Computed values

ordered Zr0.25Ti0.75Se2 in P-4m2, No. 115 | HSE06 | calculated band gap 0.00 eV
Al2O3 in Pna21 | r2SCAN+SOC | mean electron mass 0.39 electron masses
Ni4MgGe in P-6m2, No. 187, at a pressure of 10 GPa | PBEsol | density of states within about 0.2 eV of the Fermi level 0.590 states/eV per atom
Al5GaP6 in P31m, on the lattice of Al5GaAs6 | PBE | mean distance to the nearest neighbour 2.476 Å | mean distance from the P site to its 4 nearest neighbours 2.482 Å
Co2NiFe in I4/mmm, No. 139 | AM05 | net moment 1.57 μB per atom
HfMnGe in P-62m, No. 189, +1.5% strain along [0001], no Poisson relaxation | r2SCAN | net moment 0.90 μB per atom
Ru2Ir in C2/c, No. 15 | PET-OMat-S (machine-learned potential) | volume 14.0 Å³ per atom
Hf2Ti3VN6 in Cm, No. 8 | PET-OMAD-S (machine-learned potential) | volume 10.0 Å³ per atom
Ti4HfCN4 in R3m, No. 160, biaxially strained by -1.5% in the (0001) plane | LDA | strain normal to the (0001) plane 1.113 %
PtPdSi2 in Pmn21, No. 31, biaxially strained by -1% in the (001) plane | LDA | volume 14.4 Å³ per atom
D019 MoIr3 | r2SCAN (remark: doubtful) | density of states within about 0.2 eV of the Fermi level 0.650 states/eV per atom
gadolinia in P-3m1, No. 164, in the unit cell of La2O3 | r2SCAN | calculated band gap 3.56 eV [experiment: unstrained Gd2O3 (bixbyite, Ia-3): band gap = 5.3 eV]
YScIn2N4 in R-3m | MACE-MPA-0 (machine-learned potential) | lowest optical phonon at the zone centre (negative if imaginary) 67.41 cm⁻¹
CoPtGeSi in Pm, No. 6 | BLYP (remark: doubtful: it includes the strain energy of another functional's geometry) | energy of formation -0.29 eV per atom
ordered AlAs0.5P0.5 in P-4m2, No. 115, +3% strain along [001], no Poisson relaxation | PBE | energy relative to the unstrained cell 6.825 meV/atom | uniaxial stress, positive in tension 3.293 GPa
lithium zinc nitride in P-43m, No. 215 | AM05 (remark: doubtful: it includes the strain energy of another functional's geometry) | energy relative to the F-43m order 63.47 meV/atom
Cd2SSe, sheet | HSE03 | calculated smallest direct gap 2.545 eV
barium sulfate in F-43m, No. 216 | MACE-MPA-0 (machine-learned potential) | volume 16.8 Å³ per atom [experiment: BaSO4 (Pnma): volume = 14.44 Å³/atom (293 K, diffraction)]
KAgO in I4/mmm, No. 139 | PBEsol | elastic constant C33 57.71 GPa | elastic constant C44 8.78 GPa | Poisson's ratio (Hill average) 0.311 | longitudinal speed of sound in a polycrystal 3.505 km/s | transverse speed of sound in a polycrystal 1.836 km/s | elastic Debye temperature 219.5 K
H2SeO4 in P212121, +1% uniaxial strain along [010], other dimensions held | r2SCAN+rVV10 (remark: doubtful) | hole mass (harmonic mean over directions) 4.414 m_e
Zr3CN in R3c, +1.2% biaxial strain in the (0001) plane | LDA | density of states within about 0.2 eV of the Fermi level 0.762 states/eV per atom | energy relative to the unstrained cell 5.128 meV/atom | mean in-plane stress, positive in tension 4.736 GPa
YSc2In2N5 in Imm2, No. 44, biaxially strained by +1.6% in the (001) plane | PBEsol | lowest optical phonon at the zone centre (negative if imaginary) 94.11 cm⁻¹
AgGaOSe in R3m, No. 160 | MACE-MPA-0 (machine-learned potential) | volume 15.8 Å³ per atom
Hf2TaTiO8 in P-4m2, No. 115 | PBE | volume 10.8 Å³ per atom
Mo2Si3C5 in P3m1, No. 156 | PBEsol | density of states within about 0.2 eV of the Fermi level 0.341 states/eV per atom
VNbCSi in R3m, No. 160 | PET-MAD-S 1.6 (machine-learned potential) | lowest optical phonon at the zone centre (negative if imaginary) 189.0 cm⁻¹
diphosphorus trioxide in Fd-3m, No. 227 | r2SCAN+D3(BJ) | lowest optical phonon at the zone centre (negative if imaginary) 95.66 cm⁻¹
Ga3SbSe3Te3 in Cm | PBEsol | energy of formation -0.28 eV per atom
YLuO3 in P-3m1, No. 164 | optB88-vdW | hole mass (harmonic mean over directions) 1.112 m_e
Ba2PbSnO6 in P4/mmm, No. 123 | PBE (remark: doubtful) | density of states within about 0.2 eV of the Fermi level 0.052 states/eV per atom
Zn6MoWN8 in Pm, No. 6 | r2SCAN | hole mass (harmonic mean over directions) 1.404 m_e
TiCo6Si6 in P6/mmm, No. 191 | SevenNet-l3i5 (machine-learned potential) | bulk modulus 212 GPa